According to r2SCAN meta-GGA, Nb5Cu (Cmmm) (remark: without LO-TO splitting) has a highest phonon wavenumber at q = 0 (without LO–TO splitting) of 238 cm^-1.
At the HISS level, Sn8CdZn3 (Pm-3m) (remark: doubtful: differences from other cells or methods may come from unequal k-meshes, smearings or other settings; without LO-TO splitting) shows a highest phonon wavenumber at q = 0 (without LO–TO splitting) of 146 cm^-1.
At the DFT (PBEsol) level, NiV4 (C2/m) ((001) biaxial strain, ε∥ = +3%, ε⊥ = 0) (remark: without LO-TO splitting) shows a highest phonon wavenumber at q = 0 (without LO–TO splitting) of 269 cm^-1.
According to r2SCAN+D3(BJ), BiSeBr (P6_3mc) (+2.25% biaxial strain parallel to (0001)) (remark: without LO-TO splitting) has a highest phonon wavenumber at q = 0 (without LO–TO splitting) of 181 cm^-1. Experiment gives BiSeBr (Pnma) a highest zone-centre phonon of 180 cm⁻¹ (film, Raman).
According to HISS, MgScCuSn (F-43m) (remark: without LO-TO splitting) has a highest phonon wavenumber at q = 0 (without LO–TO splitting) of 226 cm^-1.
According to DFT (PBEsol), SnPbS2 (R-3m) (+1.5% biaxial strain parallel to (0001)) (remark: without LO-TO splitting) has a highest phonon wavenumber at q = 0 (without LO–TO splitting) of 224 cm^-1.
According to MACE-MPA-0 (machine-learned potential), Sn3Si5 (R3m) (at 4 GPa) (remark: without LO-TO splitting) has a highest phonon wavenumber at q = 0 (without LO–TO splitting) of 430 cm^-1.
At the r2SCAN meta-GGA level, Pd3AgCu2 (P-3m1) (+2.4% shear strain between [11-20] and [0001]) (remark: without LO-TO splitting) shows a highest phonon wavenumber at q = 0 (without LO–TO splitting) of 245 cm^-1.
According to SevenNet-0 (machine-learned potential), Al4Ir6VTa (I4/mmm) ([001] axis strained by +2.4%, remaining dimensions unchanged) (remark: without LO-TO splitting) has a highest phonon wavenumber at q = 0 (without LO–TO splitting) of 349 cm^-1.
According to r2SCAN meta-GGA, InSc4YN6 (P3m1) (remark: without LO-TO splitting) has a highest phonon wavenumber at q = 0 (without LO–TO splitting) of 642 cm^-1.
At the r2SCAN meta-GGA level, Zn2CdMgS4 (Cm) (+2.4% biaxial strain parallel to (001)) (remark: without LO-TO splitting) shows a highest phonon wavenumber at q = 0 (without LO–TO splitting) of 341 cm^-1.
At the rVV10 level, Sn3HfS3Se5 (P3m1) (+1% axial strain in the [11-20] direction) (remark: without LO-TO splitting) shows a highest phonon wavenumber at q = 0 (without LO–TO splitting) of 295 cm^-1.
According to DFT (PBEsol), CuPt4 (I4/m) (-0.8% biaxial strain in the (001) plane) (remark: without LO-TO splitting) has a highest phonon wavenumber at q = 0 (without LO–TO splitting) of 191 cm^-1.
According to r2SCAN+rVV10, GeClI (Pnma) (remark: without LO-TO splitting) has a highest phonon wavenumber at q = 0 (without LO–TO splitting) of 298 cm^-1.
At the DFT (PBEsol) level, La2BaSe4 (Fd-3m) (remark: without LO-TO splitting) shows a highest phonon wavenumber at q = 0 (without LO–TO splitting) of 181 cm^-1.
At the MACE-MPA-0 (machine-learned potential) level, RuFe5 (C2/m) (remark: without LO-TO splitting) shows a highest phonon wavenumber at q = 0 (without LO–TO splitting) of 247 cm^-1.
According to r2SCAN meta-GGA, Pb4MgSe4Te (Imm2) (on the lattice of Hg4MgSe4Te) (remark: without LO-TO splitting) has a highest phonon wavenumber at q = 0 (without LO–TO splitting) of 421 cm^-1.
At the CHGNet 0.3.0 (machine-learned potential) level, In4HgSb4S (R3m) (-1% axial strain in the [1-100] direction) (remark: without LO-TO splitting) shows a highest phonon wavenumber at q = 0 (without LO–TO splitting) of 212 cm^-1.
According to PET-OMat-S (machine-learned potential), L12 Pt3Ag (Pm-3m) (-0.8% uniaxial strain along [001]) (remark: without LO-TO splitting) has a highest phonon wavenumber at q = 0 (without LO–TO splitting) of 188 cm^-1.
At the DFT (PBEsol) level, zinc-blende BAs (+1% biaxial strain parallel to (110)) (remark: without LO-TO splitting) shows a highest phonon wavenumber at q = 0 (without LO–TO splitting) of 686 cm^-1. Experiment gives unstrained BAs (zinc blende, F-43m) a highest zone-centre phonon of 697.7 cm⁻¹ (single crystal, Raman spectroscopy).
At the DFT (PBEsol) level, AgZn2Ga (R3m) (+2.25% shear strain between [1-100] and [11-20]) (remark: without LO-TO splitting) shows a highest phonon wavenumber at q = 0 (without LO–TO splitting) of 209 cm^-1.
According to r2SCAN meta-GGA, IrNbTaHf (F-43m) (remark: without LO-TO splitting) has a highest phonon wavenumber at q = 0 (without LO–TO splitting) of 208 cm^-1.
At the r2SCAN meta-GGA level, Au2SiS3 (Cc) (remark: without LO-TO splitting) shows a highest phonon wavenumber at q = 0 (without LO–TO splitting) of 579 cm^-1.
According to DFT (PBEsol), Cd3PbSe3Te (Pmm2) ((010) biaxial strain, ε∥ = +3%, ε⊥ = 0) (remark: without LO-TO splitting) has a highest phonon wavenumber at q = 0 (without LO–TO splitting) of 161 cm^-1.